formula, symmetry, measured, method, band gap E_g neglecting spin-orbit coupling (r2SCAN) [eV]
Br3 Cl3 Cs1 Nb1, "R3m, No. 160", -, r²SCAN, 1.78
C11H9BrN4S, "Pc, No. 7", -, r²SCAN, 2.49
Ba1 O4 Pb3, "P-62c, No. 190", -, r²SCAN, 2.46
La1 Nb1 Rh2 Sb2, "Pmn2_1, No. 31", -, r²SCAN, 0.69
δ-cadmium(II) iodate, -, -, r²SCAN, 3.75
KSb(NO3)F3, Pbca, -, r²SCAN, 3.71
Mg2Be3(PO4)3(OH)·6H2O, "P6_3, No. 173", -, r²SCAN, 6.23
Zn2P2Se6 (zinc phosphorus triselenide), "C2/m, No. 12", -, r²SCAN, 1.65
Cl1 Cs1 F2 Ge1, "P2_1/m, No. 11", -, r²SCAN, 3.90
Cl1 Pb1 S1 Tl1, "P3m1, No. 156", -, r²SCAN, 1.19
Cs2LiAsS4, Cmc21, -, r²SCAN, 2.24
C10H10O5Pb, "P-1, No. 2", -, r²SCAN, 3.82
Mg1 Se4 Y2, "I-42d, No. 122", -, r²SCAN, 2.14
B2 O8 Sr4, "P-1, No. 2", -, r²SCAN, 3.75
K2Hg2(SO3)Cl4, P21/m, -, r²SCAN, 2.70
RbSnI2Br, P21/m, -, r²SCAN, 2.75
K2 Pt1 Se1 Te1, "Imm2, No. 44", -, r²SCAN, 1.11
Pb2Mg(BO3)2, C2/m, -, r²SCAN, 3.12
BaCaHg2F8, I-4m2, -, r²SCAN, 2.98
Br8 Ge3 K2, "C2/m, No. 12", -, r²SCAN, 2.91
P2TeO6F2, P-3, -, r²SCAN, 4.26
Cs1 S4 Sc1 Si1, "P2_1/m, No. 11", -, r²SCAN, 2.26
Ca4 Se5 Sn1, "C2/m, No. 12", "Sn0.2Ca0.8Se (alloy, Fm-3m): band gap = 2.0 eV (film)", r²SCAN, 2.10
Nb3SBr7, P3m1, -, r²SCAN, 0.96